Zn4Ag4Li (space group No. 139)
functional: r2SCAN meta-GGA
volume per atom: 15.3 Å³/atom

LuPd3 (space group Pm-3m)
functional: PET-OMAD-S (machine-learned potential)
volume per atom: 16.3 Å³/atom
measured: volume 16.43 Å³/atom (diffraction)

Sr2OTe (space group No. 129)
functional: DFT (PBEsol)
volume per atom: 26.5 Å³/atom

ZrNbGa (space group I4/mmm), +3% uniaxial strain along [110]
functional: PET-OMAD-S (machine-learned potential)
volume per atom: 18.9 Å³/atom

ZnHgSeTe (space group No. 31), -1% axial strain in the [100] direction
functional: r2SCAN meta-GGA
volume per atom: 28.5 Å³/atom

FeWB2 (space group No. 62)
functional: PET-OMat-S (machine-learned potential)
volume per atom: 9.2 Å³/atom

AuVTi2 (space group No. 40)
functional: vdW-DF3-opt1
volume per atom: 15.3 Å³/atom

Ag5PdAl (space group P1), at 12 GPa
functional: DFT (PBEsol)
volume per atom: 14.8 Å³/atom